formula, symmetry, system, functional, remark, result, expt.
α-Pb3V2O8, C2, "Al substituting for Pb (8-fold site), 1 in 6", DFT-HSE06, -, computed largest gap near EF 2.481 eV; computed E_gap (HOMO-LUMO) 0.000 eV; total spin moment ms of the cell 1 μ_B; largest single-site spin moment (m_max) 0.504 μ_B, -
GaAl₂P₃, P3m1, "(112̄0) surface, d_slab = 5.8 Å", PBE0@PBE, -, computed bandgap 1.75 eV, -
Ta₃Nb₃C₄N₂, Pm, -, DFT-PBE, -, formation enthalpy -0.52 eV atom⁻¹, -
Na₂PdC₂, P3̄m1, "neutral Naᵢ defect, supercell size: 30 atoms", DFT-PBE, -, computed largest gap near EF 0.774 eV; computed E_gap (HOMO-LUMO) 0.000 eV, "undoped Na2PdC2 (P-3m1): smallest direct gap = 2.09 eV (powder, diffuse reflectance)"
Ru₂B₃, P6₃/mmc, "(101̄0) surface, d_slab = 5.0 Å", PET-MAD-S 1.6 (machine-learned potential), -, surface energy γ 2.86 J/m^2, -
Cd₂SSe, R3m, "(112̄0) surface, d_slab = 8.4 Å", HSE06@PBE, -, CBM depth below vacuum 4.08 eV, -
PtNiSi2, P4mm, -, SevenNet-l3i5 (machine-learned potential), doubtful: it relaxed to a cell whose proportions differ from the given one's by over 8%, cell volume per atom 13.0 Å³ per atom, -
MgSn₂O₅, Cmcm, "(001) surface, d_slab = 15.3 Å", DFT-PBEsol, -, mean nearest-neighbour distance 1.999 Å; distance between the top and bottom atomic planes of the slab 13.63 Å; smallest interatomic separation 1.871 Å, -
CuInS₂, P6₃/mmc, "Ni(Cu) defect, 1/8 substitution", r2SCAN+rVV10, -, computed E_gap (HOMO-LUMO) 0.000 eV, -
Zr2Rh, I4/mcm, "Pd substituting for Rh, 1 in 8", PET-OMat-S (machine-learned potential), -, substitutional energy 0.28 eV, -
HfZrBr₂Cl₆, P1, -, MACE-MPA-0+D3(BJ) (machine-learned potential), -, bulk modulus B 13 GPa, -
SiSe₂, Ibam, -, PBE+D3(BJ), -, cell volume per atom 27.0 Å³ per atom, volume = 28.28 Å³/atom (diffraction)
Co4Pd3, C2/m, -, SevenNet-l3i5 (machine-learned potential), -, formation enthalpy 0.01 eV atom⁻¹, -
InAl₃O₆, R3, "Cd(Al) defect (site 2 of 3), 1/12 substitution", PBE+D3(BJ), -, computed largest gap near EF 3.267 eV; computed E_gap (HOMO-LUMO) 0.000 eV, -
MgCdTe2, P3m1, "(11-20) surface, 9.2 Å film", PBE+D4, -, IP 5.63 eV, -
HfNiSi4, C2/m, -, DFT-PBEsol, -, computed bandgap 0.00 eV, -